Formula  Symmetry  System  Theory  Remark  Result  lab value
TaSi  Immm  -  MN15-L  -  near-Fermi-level density of states (DOS, window half-width ≈ 0.2 eV) 0.183 states/eV per atom; average Fermi velocity 3.938 10⁵ m/s  -
NiGaO3  P63/mmc  -  PBEsol+SOC  -  near-Fermi-level density of states (DOS, window half-width ≈ 0.2 eV) 0.257 states/eV per atom; largest local magnetic moment (spin contribution) 0.743 μB; largest magnitude of the atomic orbital moment μL 0.071 μB  -
LaZnGa2  R-3m  -  r2SCAN+SOC  -  near-Fermi-level density of states (DOS, window half-width ≈ 0.2 eV) 0.334 states/eV per atom; average Fermi velocity 6.287 10⁵ m/s  -
lonsdaleite-type Sn  -  ε_biax = -1% in the (0001) plane  WC  -  near-Fermi-level density of states (DOS, window half-width ≈ 0.2 eV) 0.042 states/eV per atom; E_strained − E_unstrained 2.223 meV per atom; mean in-plane stress (negative in compression) -0.975 GPa  -
Ti2PdTe3Se3  R3  at the lattice parameters of PdPt2Te3Se3  LDA  -  near-Fermi-level density of states (DOS, window half-width ≈ 0.2 eV) 0.664 states/eV per atom  -
MnCo2Zn4  R-3m  -  LDA  -  near-Fermi-level density of states (DOS, window half-width ≈ 0.2 eV) 0.487 states/eV per atom; spin polarisation of the electronic states near the Fermi level 16.21 %; largest local magnetic moment (spin contribution) 2.934 μB  -
LaYRhNi  Amm2  -  HSE06  -  near-Fermi-level density of states (DOS, window half-width ≈ 0.2 eV) 0.558 states/eV per atom; average Fermi velocity 4.544 10⁵ m/s  -
LaAu4ZnIn  I-4m2  at the lattice parameters of SrAu4ZnIn  GAM  -  near-Fermi-level density of states (DOS, window half-width ≈ 0.2 eV) 0.488 states/eV per atom  -
CSi2  Imm2  -  r2SCAN  -  near-Fermi-level density of states (DOS, window half-width ≈ 0.2 eV) 0.126 states/eV per atom  -
MgZr2Pd3  P4/mmm  -  r2SCAN  -  near-Fermi-level density of states (DOS, window half-width ≈ 0.2 eV) 0.782 states/eV per atom; direction-averaged ωp 5.069 eV; ωp (basal plane) 5.516 eV; unscreened plasma frequency along c 4.028 eV; direction-averaged ρλ 10.47 10⁻¹⁶ Ω m²; resistivity–mean free path product in the basal plane 8.793 10⁻¹⁶ Ω m²  -
Mg2PtAg  P4/mmm  -  SCAN+rVV10  doubtful  near-Fermi-level density of states (DOS, window half-width ≈ 0.2 eV) 0.310 states/eV per atom  -
1T-TiSe2  P-3m1  +1.2% uniaxial strain along [11-20]  r2SCAN+D3(BJ)  -  near-Fermi-level density of states (DOS, window half-width ≈ 0.2 eV) 0.225 states/eV per atom; average Fermi velocity 3.135 10⁵ m/s; E_strained − E_unstrained 1.124 meV per atom; uniaxial normal stress (compression negative) 1.317 GPa  -
Heusler TiFe2Al  -  -  rSCAN  -  near-Fermi-level density of states (DOS, window half-width ≈ 0.2 eV) 0.766 states/eV per atom; average Fermi velocity 2.144 10⁵ m/s; spin polarisation of the electronic states near the Fermi level -92.26 %; largest local magnetic moment (spin contribution) 0.787 μB  -
La2Rh2Sb  Immm  -  optB88-vdW  -  near-Fermi-level density of states (DOS, window half-width ≈ 0.2 eV) 0.519 states/eV per atom  -
ReB2-type RuB2  P63/mmc  +2% uniaxial strain along [0001]  PBEsol  -  near-Fermi-level density of states (DOS, window half-width ≈ 0.2 eV) 0.354 states/eV per atom; uniaxial normal stress (compression negative) 14.74 GPa  -
CdSnAsSb  R3m  -  HSE06  -  near-Fermi-level density of states (DOS, window half-width ≈ 0.2 eV) 0.014 states/eV per atom  -
Co4PtAl5  P4/mmm  -  LDA  -  near-Fermi-level density of states (DOS, window half-width ≈ 0.2 eV) 0.362 states/eV per atom  -
BaSrCuGe  R3m  -  r2SCAN  -  near-Fermi-level density of states (DOS, window half-width ≈ 0.2 eV) 0.671 states/eV per atom; average Fermi velocity 3.128 10⁵ m/s; direction-averaged ωp 2.483 eV; ωp (basal plane) 2.918 eV; unscreened plasma frequency along c 1.208 eV; direction-averaged ρλ 29.68 10⁻¹⁶ Ω m²  -
SrHgIn2Ge  I4mm  -1.6% biaxial strain in the (110) plane  LDA  -  near-Fermi-level density of states (DOS, window half-width ≈ 0.2 eV) 0.304 states/eV per atom  -
LaYPtRh  Amm2  -  PBEsol  -  near-Fermi-level density of states (DOS, window half-width ≈ 0.2 eV) 0.519 states/eV per atom; average Fermi velocity 4.975 10⁵ m/s; Hill shear modulus 29.95 GPa; aggregate Young's modulus Y (VRH) 81.66 GPa; direction-averaged ωp 4.240 eV; direction-averaged ρλ 15.50 10⁻¹⁶ Ω m²  -
Ag3TiAl4  P4/mmm  at the lattice parameters of Ag3CoAl4  LDA  -  near-Fermi-level density of states (DOS, window half-width ≈ 0.2 eV) 0.325 states/eV per atom  -
Hf2N  R-3m  -  PBEsol  -  near-Fermi-level density of states (DOS, window half-width ≈ 0.2 eV) 0.682 states/eV per atom; average Fermi velocity 4.054 10⁵ m/s; Hill shear modulus 42.11 GPa; aggregate Young's modulus Y (VRH) 117.3 GPa; C11 332.9 GPa; C12 109.1 GPa  -
Li4CuSi  P4/mmm  -  PBEsol  -  near-Fermi-level density of states (DOS, window half-width ≈ 0.2 eV) 0.319 states/eV per atom; direction-averaged ωp 3.690 eV; ωp (basal plane) 4.223 eV; unscreened plasma frequency along c 2.279 eV; direction-averaged ρλ 19.94 10⁻¹⁶ Ω m²; resistivity–mean free path product in the basal plane 15.39 10⁻¹⁶ Ω m²  -
TaWSi2C4  P3m1  -  rVV10  -  near-Fermi-level density of states (DOS, window half-width ≈ 0.2 eV) 0.398 states/eV per atom  -
fct CoPt  -  uniaxially strained by +2.4% along [110]  BLYP  -  near-Fermi-level density of states (DOS, window half-width ≈ 0.2 eV) 1.124 states/eV per atom; average Fermi velocity 3.820 10⁵ m/s; spin polarisation of the electronic states near the Fermi level -65.96 %; largest local magnetic moment (spin contribution) 1.952 μB  CoPt (P4/mmm): ordered moment = 1.7 μB (for Co, on a powder)
Au2Ag3  C2/m  -  LDA  -  near-Fermi-level density of states (DOS, window half-width ≈ 0.2 eV) 0.247 states/eV per atom  -
Cr6AlSi  P4/mmm  -  optB88-vdW  doubtful  near-Fermi-level density of states (DOS, window half-width ≈ 0.2 eV) 0.652 states/eV per atom; spin polarisation of the electronic states near the Fermi level -37.51 %; largest local magnetic moment (spin contribution) 1.708 μB  -
ScGe2  Cmcm  -  r2SCAN+D3(BJ)  -  near-Fermi-level density of states (DOS, window half-width ≈ 0.2 eV) 0.368 states/eV per atom  -
CaLi2InS4  I-42m  on the lattice of CaAg2InS4  PBEsol+SOC  -  near-Fermi-level density of states (DOS, window half-width ≈ 0.2 eV) 0.926 states/eV per atom  -
Zr2Mo3Al  R-3m  -  r2SCAN+SOC  -  near-Fermi-level density of states (DOS, window half-width ≈ 0.2 eV) 0.872 states/eV per atom  -
BaScSi  P4/nmm  -  revTPSS  -  near-Fermi-level density of states (DOS, window half-width ≈ 0.2 eV) 0.999 states/eV per atom  -
Mn2CoSn  F-43m  -2% biaxial strain in the (111) plane  HSE06  -  near-Fermi-level density of states (DOS, window half-width ≈ 0.2 eV) 0.225 states/eV per atom; E_strained − E_unstrained 9.241 meV per atom; mean in-plane stress (negative in compression) -5.163 GPa  -